HSE predicts that SrAg2S2 (I4/mmm) (on the lattice of BaAg2S2) has a calculated smallest direct gap of 1.341 eV. GGA-PBEsol predicts that cooperite (PtS) has a calculated smallest direct gap of 0.523 eV. In the lab, PtS (P42/mmc) shows an optical gap of 1.4 eV (at an unstated temperature, by diffuse reflectance). B1WC gives Zn₂MgS₃ (I-4m2, no. 119) (at 2 GPa) a calculated smallest direct gap of 3.601 eV. r²SCAN predicts that B₃N₂P (Imm2, no. 44) (-1.5% biaxial (100) strain at constant perpendicular cell length) has a calculated smallest direct gap of 1.064 eV. GGA-PBEsol gives Al₂BaSiSe₆ (P1, no. 1) a calculated smallest direct gap of 2.324 eV. LDA predicts that Li₂RbSeCl (I4mm, no. 107) has a calculated smallest direct gap of 2.919 eV. HSE gives Lu₂CS (P6₃/mmc, no. 194) (remark: doubtful) a calculated smallest direct gap of 1.125 eV. HSE predicts that PbAt₂ (P6₃mc, no. 186) (uniaxial strain ∥ [11-20]: +1.2%) has a calculated smallest direct gap of 2.115 eV.